{"compound": "monoclinic HfZr2TiTe8", "space_group": "P2/m", "method": "HSE06+D3(BJ)", "theoretical E_g [eV]": 0.0}
{"compound": "Zr6RuIn", "space_group": "R-3", "system": "(10-10) surface, 4.7 Å film", "method": "hybrid DFT (HSE06)", "theoretical E_g [eV]": 0.0}
{"compound": "rhombohedral YRhZn3Cd", "space_group": "R3m", "method": "DFT (r2SCAN)", "theoretical E_g [eV]": 0.3}
{"compound": "trigonal AsP", "space_group": "P3m1", "system": "two-dimensional (2D) nanosheet, layer number N = 1", "method": "HSE06+D3(BJ)", "theoretical E_g [eV]": 2.6, "measured": "bulk AsP (alloy, Cmce): band gap = 0.23 eV (FTIR absorption)"}
{"compound": "La3Bi2Se", "system": "(10-10) slab, approximately 12 Å thick, indexed in the unit cell of the ordered structure", "method": "DFT (r2SCAN)", "theoretical E_g [eV]": 0.0}
{"compound": "tetragonal Rh3CuAl2", "space_group": "P4/mmm", "method": "DFT (r2SCAN)", "theoretical E_g [eV]": 0.0}
{"compound": "rhombohedral YAu4Zn3", "space_group": "R-3m", "system": "(10-10) facet, d_slab = 6.4 Å", "method": "DFT (r2SCAN)", "theoretical E_g [eV]": 0.0}
{"compound": "V5Al3", "space_group": "I4/mmm", "system": "(100) surface, 7.3 Å film", "method": "r²SCAN+D3(BJ)-ATM", "theoretical E_g [eV]": 0.0}
{"compound": "tetragonal IrFe4Ru4", "space_group": "I4/mmm", "method": "hybrid DFT (HSE06)", "theoretical E_g [eV]": 0.0}
{"compound": "tetragonal Co2CuAl3", "space_group": "P4/mmm", "system": "(101) facet, d_slab = 5.4 Å", "method": "PBEsol+SOC", "theoretical E_g [eV]": 0.0}
{"compound": "orthorhombic VRh2Pt", "space_group": "Ama2", "system": "(100) facet, d_slab = 8.6 Å", "method": "DFT (r2SCAN)", "theoretical E_g [eV]": 0.0}
{"compound": "tetragonal Y2CuGa", "space_group": "P4/mmm", "method": "DFT (PBEsol)", "theoretical E_g [eV]": 0.0}